Calculated properties

- CdZn₂O₃ [Imm2], +1.5% biaxial strain in the (001) plane: HSE06@PBE calculated minimum direct band gap 1.670 eV
- Nb₃Mo₃PtAl [R3], -2% uniaxial strain along [0001]: DFT (PBE) N(E) within ~0.2 eV of E_F 1.166 states/eV per atom, energy relative to the unstrained structure 3.997 meV per atom, axial stress under uniaxial loading (tensile positive) -4.050 GPa
- Hf2GeSiTe2 [P-4m2], +1% biaxial strain in the (001) plane: PET-MAD-S 1.6 (machine-learned potential) (remark: doubtful: it relaxed to a cell whose proportions differ from the given one's by over 8%) energy relative to the unstrained structure 2.495 meV per atom, average of the two in-plane principal stresses (tension taken as positive) 1.694 GPa
- ordered Sc₀.₅In₀.₅N [P4/mmm], +0.5% uniaxial strain along [001]: DFT-LDA average transverse strain -0.131 %
- HfSnSe₄ [Cmmm], on the lattice of TiSnSe4: DFT-LDA N(E) within ~0.2 eV of E_F 0.197 states/eV per atom
- Al8P7As [Cm]: PET-OMAD-S (machine-learned potential) shear modulus (VRH average) 36.24 GPa, modulus of elasticity (Hill average) 93.18 GPa, ν_VRH 0.286, empirical Vickers hardness estimate 5.472 GPa, polycrystalline longitudinal elastic wave velocity v_l 6.991 km s⁻¹, transverse sound velocity v_t of the polycrystalline aggregate 3.829 km s⁻¹
- TaAlN [P4/nmm]: DFT (PBEsol) D_calc 9.463 g/cc, ⟨d_NN⟩ 2.297 Å, length of lattice vector a 2.931 Å, c-axis lattice parameter 9.065 Å, average first-shell bond length around the Al site 2.616 Å
- ReNbS₂Te₂, nanosheet, +1.2% biaxial strain in its plane: HSE06 hybrid DFT calculated minimum direct band gap 1.758 eV
- ordered SnS₀.₅Se₀.₅ [Pmm2]: DFT (PBEsol) cell volume per atom 25 A^3/atom
- D0a NbNi₃, -1.2% biaxial strain in the (010) plane: DFT (PBEsol) cell volume per atom 12 A^3/atom [observed: unstrained NbNi3 (Pmmn): volume 12.44 Å³/atom (diffraction)]
- RuCoNi [I4mm]: PET-OMat-S (machine-learned potential) formation energy per atom 0.1 eV atom⁻¹
- SrAu₅ [P6/mmm]: DFT-LDA N(E) within ~0.2 eV of E_F 0.374 states/eV per atom
- Pd₃Fe [Pm3̄m], on the lattice of Co3Fe: DFT-LDA N(E) within ~0.2 eV of E_F 1.104 states/eV per atom, average v_F 3.102 10⁵ m/s, spin polarization near E_F -45.34 %, max. atomic spin moment m_s 2.620 μB [observed: unstrained Pd3Fe (ordered AuCu3 type, Pm-3m): ordered moment 2.73 μB (for Fe)]
- ordered Ti₀.₅Zr₀.₅S₂ [P3̄m1]: DFT (PBE) (remark: doubtful: the gap is so narrow that the bands may be crossed or inverted) calculated minimum direct band gap 0.269 eV
- Suzuki-type Na₆MnCl₈, +3% uniaxial strain along [110]: DFT-LDA (remark: doubtful) electron band mass 8.36 m_e
- Ba₂ZrTiSe₆ [P3̄m1], at 3 GPa: RPBE N(E) within ~0.2 eV of E_F 0.309 states/eV per atom